Crystal, Symmetry, System, Method, Remark, Highest-frequency Γ mode without LO–TO splitting [1/cm], observed
L21 NbRu2Al, -, +0.5% uniaxial deformation along [111], SevenNet-0 (machine-learned potential), without LO-TO splitting, 262, -
VIrCo, "P63/mmc, #194", "biaxial ε_∥ = +1.5%, (0001) plane", GGA-PBEsol, without LO-TO splitting, 284, -
Cs4ZnSb2, R-3m, -, PBEsol+SOC, without LO-TO splitting, 277, -
1T-titanium(IV) telluride, "P-3m1, #164", "+3% shear, axes [1-100] and [11-20]", HSE06+D3(BJ), without LO-TO splitting, 314, -
Ca3Zn3BiSb2H3, R3, -, r²SCAN, without LO-TO splitting, 1381, -
CaRuO4, "I41/a, #88", "biaxial ε_∥ = -1%, (001) plane", r²SCAN, without LO-TO splitting, 840, -
Y6In3PN2, C2/m, -, GGA-PBEsol, without LO-TO splitting, 386, -
TaCoSi, "F-43m, #216", -, HSE, without LO-TO splitting, 348, -
chalcopyrite CuGaS2, I-42d, -, PET-MAD-S 1.6 (machine-learned potential), without LO-TO splitting, 347, "highest zone-centre phonon = 372 cm⁻¹ (chalcopyrite, Raman spectroscopy)"
SrIrGe2, "R-3m, #166", "biaxial ε_∥ = +2.25%, (0001) plane", HSE, without LO-TO splitting, 184, -
TiAu2Cu, "P4/mmm, #123", -, r²SCAN, without LO-TO splitting, 211, -
HfMo3S6Te2, P3m1, -, r²SCAN+D3(BJ), without LO-TO splitting, 437, -
LaNi2In, "R-3m, #166", -, HSE, without LO-TO splitting, 206, -
TaIrCoNi, "I-4m2, #119", -, HSE, without LO-TO splitting, 218, -
InGaAsSb, "Pmm2, #25", "under uniaxial strain of -4.5% in the [100] direction, other dimensions fixed", r²SCAN, without LO-TO splitting, 250, -
W3S8O, "Cmmm, #65", -, vdW-DF-cx, without LO-TO splitting, 543, -